Simulation summary

compound  space group  system  method  remark  result  expt.
trigonal ordered Sc0.5Al0.5N  P3m1  -  PBE  -  theoretical minimum direct energy gap 3.220 eV  -
cubic cesium lead fluoride  Pm-3m  (001) in-plane biaxial strain of +1.5%, no out-of-plane cell relaxation  PBE+D3  doubtful; without LO-TO splitting  highest-frequency Γ mode without LO–TO splitting 171 cm⁻¹  -
orthorhombic N3Sc2Y  Immm  under uniaxial strain of +1% in the [100] direction  PBEsol  -  strain energy per atom 1.243 meV/atom; longitudinal stress in uniaxial tension (+) or compression (−) 3.450 GPa  -
AgSe  Fm-3m  -  WC  -  theoretical bandgap 0.0 eV  -
orthorhombic ORuS  Pmn21  (001)-plane biaxial strain: -0.8%  SevenNet-l3i5 (machine-learned potential)  doubtful: it relaxed to a cell whose proportions differ from the given one's by over 8%  atomic volume 13 Å3/atom  -
tetragonal N2VW  P4/mmm  -  SevenNet-l3i5 (machine-learned potential)  -  C11 439.0 GPa; C12 483.2 GPa; C13 316.2 GPa; C33 583.3 GPa; C44 -19.06 GPa  -
BC8 tin  -  -  PBE  -  atomic volume 34 Å3/atom  Sn (I41/amd): volume 27.06 Å³/atom (298 K, diffraction)
h-BN  P63/mmc  -  rev-vdW-DF2  -  electron effective mass 0.52 m_0  -
tetragonal Au4V  I4/m  (110)-plane biaxial strain: -2.4%  LDA  -  mean density of states in a window of roughly ±0.2 eV centred on EF 0.948 states/eV per atom; near-EF spin polarization 75.73 %; highest spin magnetic moment among all atomic sites 1.695 Bohr magnetons; strain energy per atom 10.70 meV/atom; avg. in-plane stress (+ = tension) -4.444 GPa  unstrained Au4V (I4/m): ordered moment 1 μB (for V, pulsed-field magnetization)
rhombohedral ordered Ge0.75Si0.25O2  R-3  (0001)-plane biaxial strain: +1.2%  optB88-vdW  -  theoretical bandgap 1.5 eV  -
Sc3BAlN5  Cm  -  PBEsol  doubtful  total (electronic + ionic) dielectric constant 38  -
antiperovskite Co3InN  -  ISPIN = 1  LDA  doubtful: it includes the strain energy of another functional's geometry  E − E(FM start) 14.10 meV per Co atom  -
Ti8C5  R-3m  -1.5% biaxial strain in the (0001) plane  r2SCAN  -  lattice constant a 6.035 angstrom; c-axis lattice parameter 14.98 angstrom; mass per unit volume 4.671 g/cm^3; mean nearest-neighbour (NN) spacing 2.101 angstrom; shortest bond length from C to its first coordination sphere 2.093 angstrom; longest center-to-vertex distance in the C coordination polyhedron 2.147 angstrom  unstrained Ti8C5 (trigonal ordered, R-3m): a = 6.115, c = 14.9 Å
trigonal C2Ge2Si3Zr  P3m1  -  PBE  -  mean density of states in a window of roughly ±0.2 eV centred on EF 0.328 states/eV per atom  -
trigonal Br6Cs2HfV  P-3m1  -  PET-OMat-S (machine-learned potential)  -  bulk modulus B0 13 GPa  -
ilmenite-type magnesium metagermanate  -  -  rigid-ion Morse (force field)  -  C44 63.87 GPa; Hill-averaged Poisson ratio 0.291; vL (polycrystal) 7.992 km/s; vt (polycrystal) 4.340 km/s; Debye temperature from elastic constants 670.8 K  longitudinal speed of sound 7.97 km/s (ilmenite structure, polycrystal), transverse speed of sound 4.21 km/s (ilmenite structure, polycrystal)
trigonal ordered Cd0.5Zn0.5Se  P3m1  -  PBE  -  mass per unit volume 5.230 g/cm^3; mean nearest-neighbour (NN) spacing 2.538 angstrom; lattice constant a 4.207 angstrom; c-axis lattice parameter 6.955 angstrom; ⟨d⟩ from the Se site to its 4 NNs 2.590 angstrom  -
Zr2AlN  P63/mmc  +2.4% biaxial strain in the (0001) plane  PBE  -  mean density of states in a window of roughly ±0.2 eV centred on EF 0.397 states/eV per atom; strain energy per atom 16.20 meV/atom; avg. in-plane stress (+ = tension) 6.210 GPa  -
rhombohedral Al2InO6Y  R32  (0001)-plane biaxial strain: -1%  PBE  -  strain energy per atom 3.228 meV/atom; avg. in-plane stress (+ = tension) -4.855 GPa  -
monoclinic HfNi2PtSi4  Pm  -  WC  doubtful: it includes the strain energy of another functional's geometry  formation energy per atom -0.5 eV/atom  -
Sr2RuNbO6  I4/m  -1% uniaxial strain along [110]  PBEsol  -  c-axis lattice parameter 7.972 angstrom; mass per unit volume 6.287 g/cm^3; mean nearest-neighbour (NN) spacing 2.102 angstrom; shortest bond length from Sr to its first coordination sphere 2.624 angstrom; longest center-to-vertex distance in the Sr coordination polyhedron 2.990 angstrom; mean ε_trans 0.214 %  -
tetragonal ordered In0.75Ga0.25P  I422  -  PET-OMAD-S (machine-learned potential)  -  formation energy per atom 0.2 eV/atom  -
cubic cobalt  Fm-3m  ISPIN = 1  LDA  -  atomic volume 10 Å3/atom  Co (Fm-3m): volume 11.13 Å³/atom (291 K, diffraction)
tetragonal Nb3NiZn  I4mm  under uniaxial strain of -0.8% in the [100] direction  PET-OMAD-S (machine-learned potential)  -  atomic volume 15 Å3/atom  -